First-principles data

* trigonal SiP in P-3m1, +1% (0001) biaxial strain, out-of-plane dimension fixed: HSE06+D3(BJ) theoretical direct band gap 2.549 eV [lab value: unstrained SiP (Cmc21): band gap 1.71 eV]
* triclinic ordered In0.5Ga0.5Te0.5S2.5 in P1: WC electron effective mass m* 0.86 m₀
* monoclinic CuInZrSe3 in P21/m: PET-OMat-S (machine-learned potential) minimum optical phonon frequency ω_min at the Γ point (imaginary modes negative) 31.79 1/cm
* monoclinic ordered Ba1.5Sr0.5PtI in Pm: PBEsol average volume per atom 34.2 Å3/atom
* trigonal YSc2In3N6 in P-3m1: RS-DDH theoretical direct band gap 1.982 eV
* orthorhombic PbCdSn2Te4 in Pmmm: PBEsol enthalpy of formation -0.30 eV per atom
* L10 AuCu in P4/mmm, uniaxially strained by -1% along [110]: PET-OMat-S (machine-learned potential) (remark: without LO-TO splitting) top zone-centre optical mode 188 1/cm
* MgCuZn2Se4 in I-42m: r2SCAN+SOC enthalpy of formation -0.77 eV per atom